Computed values

| compound | space group | case | method | remark | average electron effective mass [m0] | measured |
|---|---|---|---|---|---|---|
| Y2HfGeO7 | Cm, #8 | at 7.5 GPa | PBE | - | 0.59 | - |
| CsRbAgAsCl6 | F-43m, #216 | - | LDA | - | 0.32 | - |
| Al3As2Sb | P3m1, #156 | - | PBE+D3(BJ) | doubtful | 0.11 | - |
| InAlSb2 | P-4m2, #115 | +1% uniaxial strain along [100] | PBE | doubtful: the gap is so narrow that the bands may be inverted | 0.03 | - |
| In2Al2AsSb3 | Pmm2, #25 | - | r²SCAN | doubtful | 0.07 | - |
| InGa2AlSb4 | Pm, #6 | - | mBJ | - | 0.04 | - |
| W2Mo2S7Se | Cm, #8 | -2.4% biaxial strain in the (100) plane | GFN1-xTB (tight binding) | doubtful | 0.91 | - |
| GeSSe | P1, #1 | - | r²SCAN | - | 0.46 | - |
| CsKPb2I6 | P4/mmm | - | LDA | - | 0.15 | - |
| BaSrZr2O6 | P4/mmm, #123 | at 4 GPa | PBE | - | 0.50 | - |
| Sr2HfTiO6 | C2/m, #12 | - | LAK | - | 0.85 | - |
| Cs2TlBiBr6 | Fm-3m, #225 | - | r2SCAN+D3(BJ) | - | 0.27 | - |
| HfSnO4 | P4/nbm | - | GLLB-SC | - | 0.43 | - |
| HfSiC2 | P3m1, #156 | - | PBE | - | 0.60 | - |
| tausonite (strontium titanium trioxide) | - | -2.4% uniaxial strain along [110] | PBE | - | 0.57 | SrTiO3 (Pm-3m): electron mass 1.5 mₑ (a cyclotron mass, at a low temperature, by quantum oscillations, on electron-doped single crystals) |
| LaLuAl2O6 | P4/mmm | - | PBE | - | 0.52 | - |
| Al4S3Se3 | P2/m, #10 | +0.75% uniaxial strain along [100] | PBEsol+D3(BJ) | - | 0.29 | - |
| LiAsF6 (lithium hexafluoroarsenate(V)) | R-3, #148 | on the lattice of LiPF6 | PBEsol | - | 1.22 | - |
| Ge2GaSbTe5 | Cm, #8 | - | r²SCAN | doubtful: the gap is so narrow that the bands may be inverted | 0.15 | - |
| CdZnC4N4S4 | I-4, #82 | - | PBE | - | 5.00 | - |
| PbCd2S3 | Cc, #9 | -2.4% uniaxial strain along [010] | RPBE | - | 0.65 | - |
| Ba2Hf2O5S | Pmmm, #47 | - | PBE | - | 0.43 | - |
| In4TeSe2S | R3m, #160 | -0.75% biaxial strain in the (0001) plane | PBE+D3(BJ) | - | 0.07 | - |
| W4S3Se5 | Pm, #6 | - | LDA | doubtful | 0.63 | - |
| KBiO2 | R-3m, #166 | at 2.5 GPa | PBEsol | - | 0.33 | - |
| LaYSc2O6 | P-3m1, #164 | +3% biaxial strain in the (10-10) plane | PBE | - | 0.99 | - |
| Rb2Sn2O3 | R-3m, #166 | +1% biaxial strain in the (0001) plane, other dimensions held | AM05 | doubtful: the differences between the cells may be largely numerical noise or rounding | 0.34 | - |
| alpha′-digallium trisulfide | Cc, #9 | - | r²SCAN | - | 0.28 | - |
| Pb5Zr3Ti2O15 (PZT 60/40) | R3m, #160 | -1.2% biaxial strain in the (0001) plane | PBE | doubtful | 2.24 | - |
| LaYAl2O6 | I-42m, #121 | -0.5% biaxial strain in the (001) plane | r²SCAN | - | 0.62 | - |
| WMoO6 | P2_1, #4 | +1% biaxial strain in the (001) plane | PBEsol | doubtful | 0.41 | - |
| Sc2InAlN4 | P2/m | +3.6% shear strain between [100] and [010] | PBEsol | doubtful | 0.50 | - |